PBE run on tetragonal IrAl2 [#123], ε_biax = +3% in the (001) plane, all other strains zero finished: density of states within about 0.2 eV of the Fermi energy = 0.354 states/eV per atom, average Fermi velocity = 7.801 10⁵ m/s, strain-induced change in total energy = 27.95 meV per atom, average in-plane stress (σ_xx + σ_yy)/2 (tensile > 0) = 8.247 GPa
PBE run on zeta′-Au5Sn, ε_biax = -2.25% in the (0001) plane, all other strains zero (remark: doubtful) finished: strain-induced change in total energy = 17.04 meV per atom
HSEsol run on zinc-blende SiGe [#216] finished: calculated energy gap = 1.10 eV; vs experiment: Si0.5Ge0.5 (alloy, amorphous): optical gap 1.43 eV (film, hydrogenated a-Si,Ge:H, about 50 at.% Ge, magnetron sputtered, Tauc plot)
r2SCAN+D3(BJ) run on Ga4Te3Se [P-3m1], P-3m1 order with 17% unlike pairs finished: electron effective mass m* = 0.15 m_e
PBE run on B1 lanthanum monoarsenide, -2.4% equibiaxial strain in (001) finished: lowest zone-centre optic mode frequency (negative when imaginary) = 99.77 1/cm
SevenNet-0 (machine-learned potential) run on trigonal Mg2HgSeTe2 [#156] finished: bulk modulus K = 36 GPa
LDA run on monoclinic GeSnCl4 [#12] (remark: doubtful) finished: hole effective mass (harmonic mean over directions) = 1.483 m_e
PBE run on monoclinic Cs2LaYZn2Te6 [#12], +2% [001] uniaxial strain finished: V/N = 39.5 Å³/atom
PBE run on cubic perovskite sodium metaantimonate (remark: doubtful) finished: density of states within about 0.2 eV of the Fermi energy = 0.087 states/eV per atom
MACE-MPA-0 (machine-learned potential) run on TaCo2Al [P4/mmm] (remark: doubtful: it relaxed to a cell whose proportions differ from the given one's by over 8%) finished: bulk modulus K = 207 GPa
PBE run on rutile tin(IV) oxide finished: calculated energy gap = 0.79 eV; vs experiment: band gap 3.6 eV (bulk)
MACE-MPA-0 (machine-learned potential) run on hexagonal Ca2H3PO6 [#189], +1.2% [0001] uniaxial strain finished: strain-induced change in total energy = 0.367 meV per atom, uniaxial stress σ (positive in tension) = 0.866 GPa
r²SCAN run on PtAu [P-6m2], +0.5% uniaxial strain along [0001] finished: density of states within about 0.2 eV of the Fermi energy = 0.462 states/eV per atom, average Fermi velocity = 8.035 10⁵ m/s, strain-induced change in total energy = 0.287 meV per atom, uniaxial stress σ (positive in tension) = 0.847 GPa
HSE06 run on CaZnCl4, 2D sheet finished: calculated energy gap = 5.86 eV
MACE-MPA-0 (machine-learned potential) run on wurtzite aluminium nitride [#186], -0.5% equibiaxial strain in (0001) finished: V/N = 10.6 Å³/atom; vs experiment: unstrained AlN (P63mc): volume 10.43 Å³/atom (diffraction)
SevenNet-l3i5 (machine-learned potential) run on Fe4Co3Ni [Pmm2] finished: ΔE_f = -0.09 eV/atom
LDA run on monoclinic Sc2GaAl2Sb5 [#9] finished: electron effective mass m* = 0.64 m_e
MACE-MPA-0 (machine-learned potential) run on cubic NbWCo4 [#216] finished: polycrystalline P-wave velocity = 5.548 km/s, polycrystalline transverse sound velocity = 2.733 km/s, Θ_D (elastic) = 395.1 K
PBE run on orthorhombic PdCuSn8 [#21], +1.2% [100] uniaxial strain finished: V/N = 24.9 Å³/atom
PBEsol run on hexagonal TiCu [#187], -2.4% equibiaxial strain in (0001) finished: lowest zone-centre optic mode frequency (negative when imaginary) = 120.4 1/cm
PBE+U run on cubic BiNi6PO12 [#216] finished: magnetization M = 0.50 μB/atom
PBEsol run on orthorhombic InCuAu2Sn2 [#71] finished: V/N = 19.8 Å³/atom
SCAN run on rhombohedral nickelous oxide (NiO) [#166], [11-20], [1-100] shear strain component = +5.4% finished: magnetization M = 0.00 μB/atom
PBEsol run on cotunnite (plumbous chloride) [#62], ε_biax = +3.6% in the (010) plane, all other strains zero (remark: without LO-TO splitting) finished: highest Γ-point phonon frequency = 215 1/cm
LDA run on monoclinic In2GaAlN4 [#6], under uniaxial strain of +2% in the [010] direction, other dimensions fixed finished: electron effective mass m* = 0.12 m_e
PBEsol run on tetragonal palladium difluoride (PdF2) [#136], same cell size and shape as NiF2 finished: mean distance to the closest neighbouring atom = 1.924 Å, ⟨d⟩ from the Pd site to its 6 NNs = 1.996 Å
PBE run on orthorhombic HfZr2TiN4 [#44], ε_biax = +1.5% in the (001) plane, all other strains zero finished: density of states within about 0.2 eV of the Fermi energy = 0.315 states/eV per atom, strain-induced change in total energy = 9.379 meV per atom, average in-plane stress (σ_xx + σ_yy)/2 (tensile > 0) = 8.674 GPa
PET-OMat-S (machine-learned potential) run on AgCl, sheet finished: ΔE_f = -0.53 eV/atom
vdW-DF-cx run on B2 IrAl [#221] (remark: doubtful) finished: density of states within about 0.2 eV of the Fermi energy = 0.242 states/eV per atom
PBEsol run on orthorhombic In2BSbAs2 [#44] finished: isotropic shear modulus μ (Hill approximation) = 35.96 GPa, aggregate Young's modulus Y (VRH) = 90.87 GPa, ν_VRH = 0.263, empirically estimated Vickers hardness = 5.430 GPa, polycrystalline P-wave velocity = 4.379 km/s, polycrystalline transverse sound velocity = 2.482 km/s
PBEsol run on monoclinic GeSiO4 [#3], under uniaxial strain of -1.5% in the [001] direction, other dimensions fixed (remark: doubtful) finished: hole effective mass (harmonic mean over directions) = 4.538 m_e
PET-MAD-S 1.6+D3(BJ) (machine-learned potential) run on trigonal Mo2S2SeTe [#156], +3% equibiaxial strain in (0001) (remark: without LO-TO splitting) finished: highest Γ-point phonon frequency = 404 1/cm